compound & symmetry & system & functional & remark & result & measured \\
\hline
Cr3N4Zr & Cmmm, #65 & - & PBE & - & mean atomic volume 9.9 Å³ per atom & - \\
Mo4TaTi & Amm2, #38 & +0.8% uniaxial deformation along [001] & AM05 & - & DOS near EF (about ±0.2 eV) 0.651 states/eV per atom & - \\
AgCu2LiTe2 & P-3m1, #164 & - & PBEsol & - & formation enthalpy -0.18 eV/atom & - \\
Ca2InO6V & P4/mmm, #123 & - & PET-OMAD-S (machine-learned potential) & - & mean atomic volume 12.3 Å³ per atom & - \\
CdN2Si & R3m, #160 & - & vdW-DF-C09 & - & formation enthalpy -0.40 eV/atom & - \\
CdGe2SnO5 & P3m1 & - & SevenNet-0 (machine-learned potential) & doubtful: it includes the strain energy of another functional's geometry & formation enthalpy -0.99 eV/atom & - \\
Pb2SrInO6 & Fm-3m & - & revPBE & - & mean atomic volume 17.7 Å³ per atom & - \\
MoS2 & - & isolated sheet & PBE & - & ionization potential (IP) 5.92 eV & - \\
In6Te7 & P2_1/m, #11 & - & PBEsol & - & mean atomic volume 30.2 Å³ per atom & - \\
Ga2LaNi & Cmmm, #65 & at 6 GPa & LDA & - & mean atomic volume 17.8 Å³ per atom & - \\
Mo2N3Ta & P-6m2, #187 & -1% uniaxial deformation along [0001] & PBEsol & - & cell length a 2.862 Å; lattice parameter c 16.93 Å; volumetric mass density 11.47 g cm⁻³; avg. NN distance rNN 2.166 Å; minimum first-shell distance around N 2.148 Å; maximum distance from N to its first-shell neighbors 2.205 Å & - \\
SeTeZr & P6_3mc, #186 & - & LDA & - & mean atomic volume 26.3 Å³ per atom & - \\
Li4CoF7 & F-43m & -0.75% biaxial strain in the (001) plane & PBE & doubtful & magnetization M 0.33 μ_B/atom & - \\
ordered In0.8Al0.2As & I-4m2, #119 & - & r2SCAN & - & mean atomic volume 27.3 Å³ per atom & - \\
CCrNTi & R3m, #160 & - & SevenNet-0 (machine-learned potential) & not the ground state & lowest zone-center optical phonon frequency (negative if imaginary) -106.0 cm⁻¹ & - \\
wurtzite OZn & P6_3mc, #186 & (0001) in-plane biaxial strain of -3% & WC & - & ΔE vs. the undeformed cell 15.35 meV per atom; average in-plane stress (tensile positive) -6.971 GPa & - \\
AlIn2P3 & P3m1, #156 & - & MACE-MPA-0 (machine-learned potential) & - & mean atomic volume 24.6 Å³ per atom & - \\
Br10K3ORu2 & I4/mmm, #139 & - & MACE-MPA-0 (machine-learned potential) & - & C44 7.06 GPa & - \\
SbScSe2Te & R3m, #160 & - & r²SCAN+D3(BJ) & - & VRH shear modulus G 25.12 GPa; polycrystalline Young's modulus (Hill) 62.04 GPa; C11 91.67 GPa; C12 24.93 GPa; C13 18.39 GPa & - \\
ZrGeSi2O8 & P2/m & -1% biaxial strain in the (100) plane & r2SCAN & - & effective mass of electrons 0.76 m0 & - \\
CuOTeV & P4/nmm, #129 & +1% biaxial (001) strain at constant perpendicular cell length & PBEsol & - & magnetization M 0.53 μ_B/atom & - \\
HgO4V2 & I4_1/a, #88 & - & r2SCAN & - & largest atomic spin magnetic moment 1.850 μB & - \\
rock salt PbTe & - & (001) in-plane biaxial strain of -2% & WC & - & mean atomic volume 32.0 Å³ per atom & unstrained PbTe (Fm-3m): volume = 33.61 Å³/atom (298 K, diffraction) \\
Hf2NbO8Zr & Pmm2, #25 & - & revTPSS & doubtful: it includes the strain energy of another functional's geometry & formation enthalpy -3.16 eV/atom & - \\